DFT results

formula	space group	case	measured	method	remark	result
Co2Ni2In2BiSb	Pm	1 + 1 superlattice	-	PET-OMat-S (machine-learned potential)	-	Hill shear modulus 37.61 GPa; Young's modulus E in the Hill approximation 100.4 GPa; frequency of the highest optical mode at Γ in the computed cell 230.1 cm⁻¹; ν_H 0.335; longitudinal sound speed in the polycrystalline material 4.044 km s⁻¹; S-wave velocity of the polycrystalline material 2.014 km s⁻¹
ZrCuSiP	P4/nmm	-	-	DFT-PBEsol	-	formation energy -0.8 eV per atom
Ta4ReWMnCr	Pmm2	1 + 1 superlattice	-	DFT-r2SCAN	-	D_calc 16.06 g/cm³; average nearest-neighbor distance 2.671 Å; cell length a 3.142 Å; b-axis length 4.460 Å; cell parameter along the c axis 8.859 Å
VCrPt2	P4/mmm	4 + 4 superlattice	-	PBEsol+DMFT	-	long-time d-shell moment in the paramagnet (maximum over sites) 2.063 Bohr magnetons; max. d-shell μ_inst 2.834 Bohr magnetons
Hf2Ta2InGa	P2/m	1 + 1 superlattice	-	PET-OMat-S (machine-learned potential)	-	volume 20 Å^3/atom
Ga3AsSb2	F222	-	-	DFT-HSE06	-	volume 22 Å^3/atom
Ta2SnMoS6Se2	Pm	1 + 1 superlattice	-	DFT-HSE06	-	theoretical E_g 0.0 eV
Sr4NiCo3	Pmm2	-	-	MACE-MPA-0 (machine-learned potential)	-	formation energy 0.2 eV per atom
MoBO4	I-4	-	-	OFR2	-	volume 14 Å^3/atom
Eu2Li2Te2HF	P21/m	2 + 2 superlattice	-	DFT-r2SCAN	-	Debye characteristic temperature from elastic data 253.5 K
2H-SiC	-	-	volume = 10.34 Å³/atom (diffraction)	DFT (LDA)	-	volume 10 Å^3/atom
Y2PdAg	Fm-3m	-	-	DFT-PBEsol	-	theoretical E_g 0.0 eV
PdAg2Au2	Pmmn	2 + 2 superlattice	-	DFT-r2SCAN	-	D_calc 14.13 g/cm³; average nearest-neighbor distance 2.814 Å; cell length a 2.900 Å; b-axis length 14.24 Å; cell parameter along the c axis 8.146 Å; average distance between Au and its 12 nearest neighbours 2.884 Å
ScTiAu2	Pmm2	3 + 3 superlattice	-	SevenNet-l3i5 (machine-learned potential)	-	bulk modulus B 112 GPa
Zr4Co4NiPd	Pmmn	2 + 2 superlattice	-	DFT-r2SCAN	-	average distance between Pd and its 4 nearest neighbours 2.528 Å
VIr2	C2/m	-	-	PET-OMAD-S (machine-learned potential)	-	formation energy -0.4 eV per atom
ordered Ta1.5Nb1.5Te	R32	1 + 1 superlattice	-	DFT-r2SCAN	-	volume 18 Å^3/atom
Nb4Pt	R-3m	-	-	OFR2	doubtful: it includes the strain energy of another functional's geometry	formation energy -0.2 eV per atom
Zr2Ge	I4/mcm	-	-	PET-OMat-S (machine-learned potential)	-	bulk modulus B 120 GPa
ordered TaMo1.5W1.5	Pmmm	1 + 1 superlattice	-	DFT-HSE06	-	theoretical E_g 0.0 eV
AgPN2	I-42d	-	-	DFT (LDA)	doubtful: it includes the strain energy of another functional's geometry	formation energy -0.5 eV per atom
hexagonal FeGe	P6/mmm	-	-	DFT-r2SCAN	doubtful	formation energy 0.0 eV per atom
Ti4ZnRh	P4/mmm	1 + 1 superlattice	-	DFT-HSE06	-	theoretical E_g 0.0 eV
AgCu6In	P-6m2	-	-	PET-MAD-S 1.6 (machine-learned potential)	-	Hill shear modulus 30.97 GPa; Young's modulus E in the Hill approximation 85.35 GPa; C11 147.5 GPa; C12 113.6 GPa; C13 80.72 GPa; C33 206.1 GPa
MgPd3Cu2	P-3m1	-	-	DFT-PBEsol	-	formation energy -0.4 eV per atom
In2Ag3Au3Sb2	P21/m	2 + 2 superlattice	-	DFT-PBEsol	doubtful: it relaxed to a cell whose proportions differ from the given one's by over 8%	formation energy 0.0 eV per atom
ordered CaPd2Sn0.5Ge0.5Si	P4mm	2 + 2 superlattice	-	HISS	-	electronic DOS in a window of about ±0.4 eV centered on the Fermi energy 0.369 states/eV per atom
ZnCd5Se2Te4	P3m1	-	-	Stillinger-Weber (force field)	-	bulk modulus B 48 GPa
TaCoNiAl	P3m1	3 + 3 superlattice	-	PET-OMat-S (machine-learned potential)	-	volume 13 Å^3/atom
beta-GaN	-	-	band gap = 3.23 eV (β, 300 K, direct)	HSE06@PBE	-	theoretical E_g 3.0 eV
Fe2PtPdSi2	P4mm	-	-	DFT-PBEsol	-	electronic DOS in a window of about ±0.4 eV centered on the Fermi energy 0.675 states/eV per atom; spin polarization near the Fermi level -65.10 %; largest single-site spin moment (m_max) 1.779 Bohr magnetons; MAE (positive for easy axis) 0.247 meV/atom; E_MCA/V (easy axis positive) 3.109 MJ/m³; M_orb for the most magnetic atomic species 0.045 Bohr magnetons
ordered Ba0.5Sr0.5MgSi	P4mm	-	-	DFT-r2SCAN	-	cell length a 4.592 Å; cell parameter along the c axis 7.720 Å; D_calc 3.363 g/cm³; average nearest-neighbor distance 2.999 Å; average distance between Mg and its 4 nearest neighbours 2.804 Å